compound & symmetry & case & theory & remark & highest-frequency Γ mode without LO–TO splitting [1/cm] & measured \\
\hline
scheelite-type BaMoO$_{4}$ & - & +0.75% biaxial strain in the (001) plane & PBEsol & without LO-TO splitting & 890 & unstrained BaMoO4 (I41/a): highest zone-centre phonon 892 cm⁻¹ (spontaneous Raman) \\
tetragonal TaRh$_{2}$Al$_{3}$ & P4/mmm & - & PET-MAD-S 1.6 (machine-learned potential) & without LO-TO splitting & 387 & - \\
MgHg4S4Se & R3m & +1.6% biaxial strain in the (0001) plane & PBEsol & without LO-TO splitting & 342 & - \\
orthorhombic SnGe$_{4}$C & Imm2 & at 3 GPa & PBEsol & without LO-TO splitting & 521 & - \\
monoclinic Pd$_{2}$InF$_{8}$ & C2/m & -1% uniaxial strain along [010] & PET-MAD-S 1.6 (machine-learned potential) & without LO-TO splitting & 587 & - \\
rhombohedral ordered GeSe$_{0.5}$Te$_{0.5}$ & R3m & - & rVV10 & without LO-TO splitting & 199 & - \\
rock-salt CaO & - & +1.5% uniaxial strain along [110] & PET-OMat-S+D3(BJ) (machine-learned potential) & without LO-TO splitting & 285 & unstrained CaO (Fm-3m): highest zone-centre phonon 311 cm⁻¹ \\
trigonal MgNi$_{3}$Ag$_{2}$ & P-3m1 & - & r2SCAN & without LO-TO splitting & 289 & - \\
tetragonal Rb$_{2}$CaCl$_{2}$I$_{2}$ & I4/mmm & at 3 GPa & PBEsol & without LO-TO splitting & 355 & - \\
tetragonal Ti$_{2}$Rh & I4/mmm & -0.5% biaxial strain in the (100) plane & PET-MAD-S 1.6 (machine-learned potential) & without LO-TO splitting & 335 & - \\
Sr3Ca3SnS8 & R-3m & - & PBEsol & without LO-TO splitting & 268 & - \\
monoclinic InGa$_{3}$P$_{3}$Sb & Pm & - & BEEF-vdW & without LO-TO splitting & 327 & - \\
rock-salt YN & - & +1% biaxial strain in the (001) plane & PET-OMAD-S (machine-learned potential) & without LO-TO splitting & 258 & - \\
rhombohedral HfPtS$_{2}$ & R-3m & - & HSE06 & without LO-TO splitting & 465 & - \\
paramontroseite VO2 & Pnma & - & SevenNet-0 (machine-learned potential) & doubtful: it relaxed to a cell whose proportions differ from the given one's by over 8%; without LO-TO splitting & 709 & VO2 (low-temperature phase, P21/c): highest zone-centre phonon 710 cm⁻¹ (infrared-active, E perpendicular to a_m, infrared spectroscopy) \\
orthorhombic As$_{2}$O$_{3}$ & Pnma & - & r2SCAN+D3(BJ) & without LO-TO splitting & 726 & As2O3 (P21/c): highest zone-centre phonon 814 cm⁻¹ (Raman) \\
rhombohedral YCuOS & R-3m & - & r2SCAN & without LO-TO splitting & 470 & - \\
CaAgSI & R-3m & - & r2SCAN+D3(BJ) & without LO-TO splitting & 290 & - \\
monoclinic KNaTl$_{2}$Cl$_{4}$ & P2/m & - & PBEsol & without LO-TO splitting & 169 & - \\
tetragonal HfCo$_{2}$Au & P4/mmm & - & PBEsol & without LO-TO splitting & 251 & - \\
cubic LaYRuPd & F-43m & - & PBEsol & without LO-TO splitting & 155 & - \\
rhombohedral Sb$_{2}$S$_{2}$Te & R3m & - & rVV10 & without LO-TO splitting & 234 & - \\
trigonal SrGe$_{2}$Te$_{3}$ & P-3m1 & - & PET-OMAD-S (machine-learned potential) & without LO-TO splitting & 155 & - \\
tetragonal CdNbIr$_{2}$ & P4/mmm & - & SevenNet-0 (machine-learned potential) & without LO-TO splitting & 194 & - \\